DFT results

4H-GeC (P63mc), +1% biaxial strain in the (0001) plane by r2SCAN → harmonic mean of the directional hole effective masses 0.379 m_0, elastic strain energy 3.571 meV atom⁻¹, avg. in-plane stress (+ = tension) 4.883 GPa
ordered In₀.₂₅Ga₀.₇₅Te (P3m1, No. 156) by PBE+D3(BJ) (remark: doubtful: the gap is so narrow that the bands may be inverted) → harmonic mean of the directional hole effective masses 0.092 m_0
AlB₃N₄ (P6̄m2, No. 187), P = 6 GPa by LDA → harmonic mean of the directional hole effective masses 1.237 m_0
CdSnF₆ (R3̄, No. 148) by revPBE (remark: doubtful) → harmonic mean of the directional hole effective masses 3.617 m_0
3R-molybdenum(IV) selenide (R3m, No. 160), -0.75% isotropic strain within the (0001) plane by GFN1-xTB (tight binding) (remark: doubtful: it relaxed to a cell whose proportions differ from the given one's by over 8%) → harmonic mean of the directional hole effective masses 1.274 m_0, elastic strain energy 1.090 meV atom⁻¹, avg. in-plane stress (+ = tension) -1.187 GPa; vs experiment: MoSe2 (P63/mmc): hole mass 0.6 m_e (monolayer, 80 K, micro-ARPES)
YScTa₂O₈ (P2, No. 3), +1.5% isotropic strain within the (001) plane by LDA → harmonic mean of the directional hole effective masses 2.646 m_0, elastic strain energy 3.573 meV atom⁻¹, avg. in-plane stress (+ = tension) 3.253 GPa
B₅P₃As₂ (R3m, No. 160) by r2SCAN → harmonic mean of the directional hole effective masses 0.263 m_0
pyrite-type RuS2 (Pa-3), at 3 GPa by GLLB-SC (remark: doubtful) → harmonic mean of the directional hole effective masses 1.020 m_0
vacancy-ordered double perovskite Cs2SnCl6 (Fm-3m), -1.2% biaxial strain in the (001) plane by PBEsol (remark: doubtful) → harmonic mean of the directional hole effective masses 1.592 m_0
ordered Mg₀.₄Zn₀.₆O (Cm, No. 8), +1.5% strain applied along the [100] axis by LDA (remark: doubtful) → harmonic mean of the directional hole effective masses 0.745 m_0
digallium tetrachloride (Pnna, No. 52) by PBE (remark: doubtful) → harmonic mean of the directional hole effective masses 2.299 m_0
ordered AlAs₀.₅Sb₀.₅ (P4̄m2, No. 115), under uniaxial strain of -3% in the [100] direction, other dimensions fixed by rVV10 → harmonic mean of the directional hole effective masses 0.190 m_0